Computed values

PBEsol+U predicts that titanium(IV) oxide-II (+2.4% uniaxial deformation along [010]) has a volume per atom of 10.5 Å³ per atom. Experimentally, unstrained TiO2 (P42/mnm) has a volume of 10.41 Å³/atom (diffraction).

GAM gives Cu2HgSiSe4 [I-42m] a volume per atom of 24.8 Å³ per atom.

OFR2 predicts that HfCr2N [P4/nmm] has a volume per atom of 11.6 Å³ per atom.

mBEEF gives ordered Mg0.5Zn0.5O [R-3m] (shear strain of +5.4% between the [0001] and [11-20] directions) a ΔE vs. the undeformed cell of 7.349 meV atom⁻¹ and a shearing stress of 4.244 GPa.

r2SCAN predicts that MgCdHgS3 [Cm] (remark: without LO-TO splitting) has a highest-frequency Γ mode without LO–TO splitting of 344 cm-1.

LDA predicts that ordered In0.5Ga0.5P0.75As0.25 [P-4m2] has a heat of formation of -0.28 eV per atom.

r2SCAN gives ScRuCo2C [P4/mmm] a volume per atom of 11.8 Å³ per atom.

HSE06 predicts that BaLaZn2Si2 [P-3m1] ((0001) plane strained biaxially by -1%) has a volume per atom of 24.4 Å³ per atom.